DFT results

PET-OMAD-S+D3(BJ) (machine-learned potential) run on C12H12N2Te2 [P-1, No. 2], +1.5% uniaxial deformation along [001] finished: volume = 11 Å³/atom [lab value: unstrained C12H12N2Te2 (P-1): volume 11.63 Å³/atom (93 K, diffraction)]
LDA run on KFeO3 [Pm-3m, No. 221], parallel spin alignment finished: volume = 10 Å³/atom
GGA-PBEsol run on Co2Mn3 [C2/m, No. 12] (remark: not the ground state; doubtful) finished: volume = 10 Å³/atom
GGA-PBEsol run on MgHfPtZn [P42/mmc, No. 131], (001) plane strained biaxially by +3.6% finished: volume = 17 Å³/atom
r²SCAN run on Mg4ScSe5 [I4/mmm, No. 139] finished: volume = 21 Å³/atom
HSE run on stannite CuMn2InSe4, +0.5% uniaxial deformation along [110] finished: volume = 25 Å³/atom
HSE run on orthorhombic WSnO4 finished: volume = 14 Å³/atom [lab value: volume 13.65 Å³/atom (diffraction)]
MS0 run on LiBSe2 [I-42d], -1.5% uniaxial strain along [001] finished: volume = 18 Å³/atom
r²SCAN run on CsMgP [P4/nmm, No. 129] finished: volume = 29 Å³/atom
GGA-PBEsol run on BaSrCo2O6 [P4/mmm], started as P4/mmm finished: volume = 11 Å³/atom
PET-MAD-S 1.6 (machine-learned potential) run on TaNb2MoW12 [Fmmm], at 16 GPa finished: volume = 15 Å³/atom
GGA-PBEsol run on Cr3Pt2Pd5 [P4/mmm, No. 123] finished: volume = 14 Å³/atom
MS-PBEl run on FeRu4In5 [P4/mmm, No. 123], at p = 5 GPa finished: volume = 16 Å³/atom
r²SCAN run on copper(II) selenide (CuSe) [C2/m, No. 12] finished: volume = 18 Å³/atom [lab value: CuSe (P63/mmc): volume 19.31 Å³/atom (diffraction)]
GGA-PBEsol run on PtIr3Ge2 [P-6m2, No. 187] finished: volume = 14 Å³/atom
GGA-PBEsol run on HfNi4S4 [I-42m, No. 121], (110) plane strained biaxially by +0.5% finished: volume = 16 Å³/atom
GGA-PBEsol run on scandium phosphide (ScP) [P63/mmc, No. 194], atoms initially in the NiAs-type arrangement finished: volume = 19 Å³/atom [lab value: ScP (Fm-3m): volume 18.74 Å³/atom (diffraction)]
r²SCAN run on MoOs3 [Pmmn, No. 59], (100) plane strained biaxially by -0.75% finished: volume = 14 Å³/atom
GGA-PBEsol run on Al4Nb3C6 [R-3m, No. 166] finished: volume = 11 Å³/atom
GGA-PBEsol run on In6Ag2Ga [P-3m1, No. 164] finished: volume = 23 Å³/atom
GGA-PBEsol run on Fe8Rh3Pt2Ni3 [Amm2, No. 38] finished: volume = 12 Å³/atom
PET-OMat-S (machine-learned potential) run on MgPb3Se2Te2 [R3m, No. 160], (10-10) plane strained biaxially by -3% finished: volume = 30 Å³/atom
r²SCAN run on Ta2TiSi3C6 [P3m1, No. 156], (11-20) plane strained biaxially by +2% finished: volume = 12 Å³/atom
r2SCAN+D3(BJ) run on AsS [F-43m] finished: volume = 25 Å³/atom [lab value: AsS (P21/c): volume 24.97 Å³/atom (293 K, diffraction)]